Crystal & Space group & Method & Static dielectric constant & experimental value \\
\hline
NbP$_3$O$_{10}$ & P2$_1$, monoclinic & r²SCAN & 6.3 & - \\
magnesium nitride (Mg$_3$N$_2$) & P$\bar{3}$m1, trigonal & r²SCAN & 21.2 & - \\
niobium(V) oxychloride (NbOCl$_3$) & P$\bar{4}$2$_1$m, tetragonal & r2SCAN+rVV10 & 7.0 & - \\
CuScOS & P4/nmm & GGA-PBEsol & 42.3 & - \\
Pr$_4$O$_5$Se & Pm, monoclinic & r²SCAN & 41.7 & - \\
Ga$_5$Sc$_3$O$_{12}$ & Ia$\bar{3}$d, cubic & r²SCAN & 21.4 & - \\
K$_2$GeCl$_6$ & P6$_3$mc, hexagonal & r²SCAN & 8.1 & - \\
yttrium scandium gallium garnet (YSGG) & - & r²SCAN & 14.7 & static permittivity 12.94 (two-terminal capacitance) \\
Ti$_2$HoKO$_6$ & Pbcm, orthorhombic & r²SCAN & 65.3 & - \\
ZrRb$_2$Br$_6$ & Fm$\bar{3}$m, cubic & r2SCAN+rVV10 & 7.8 & - \\
NaBCl$_4$ & I$\bar{4}$2m, tetragonal & r²SCAN & 7.6 & - \\
Li$_2$P$_2$S$_6$ & C2/m, monoclinic & r2SCAN+D4 & 9.1 & - \\